infinite-layer CaCuO2: calculated and measured properties

Lattice constant c: calculated: PBE 3.203 Å; LDA 3.097 Å; r2SCAN 3.164 Å; PBEsol 3.15 Å | measured: 3.16 Å (tetragonal); 3.177 Å (powder)